DFT results

Within HSE, rubidium tin telluride (RbSnTe2) (I4/mcm) (remark: doubtful: it includes the strain energy of another functional's geometry) is found to have a ΔEf of -0.6 eV atom⁻¹.

Within DFT-LDA, BHf3N2 (Immm) (remark: doubtful: it includes the strain energy of another functional's geometry) is found to have a ΔEf of -1.7 eV atom⁻¹.

PtNiAl2 (P4/mmm) (P4/mmm order with 67% unlike pairs) was studied in PBEsol+DMFT, where its max. long-lived d moment (PM state) equals 0.051 μ_B, its max. instantaneous d moment equals 0.947 μ_B and its quasi-particle mass in units of the bare band mass equals 1.123.

rhombohedral elemental sulfur (R-3) (+0.75% equibiaxial strain in (0001)) was studied in DSH, where its calculated band gap equals 4.3 eV. As measured, unstrained S (Fddd) has a band gap of 2.5 eV.

Within r²SCAN, Ca2LaInCu2Se6 (Pm) is found to have a mean atomic volume of 25 A^3/atom.

Within rVV10+SOC, nickel(IV) oxide (I41/amd) is found to have a density of states N(E) averaged over approximately EF ± 0.2 eV of 0.692 states/eV per atom.

Within GGA-PBEsol, Li2SiSe3 (Cc) is found to have an average of the 4 shortest interatomic distances from the Li site of 2.552 Å.

strontium ruthenium oxide (SrRu2O6) (P-31m) (+1.5% biaxial strain in (11-20), no Poisson relaxation) was studied in HSE, where its calculated band gap equals 0.0 eV. Experiment gives unstrained SrRu2O6 (P-31m) a band gap of 0.4 eV (single crystal, 10 K, Ru L3 RIXS).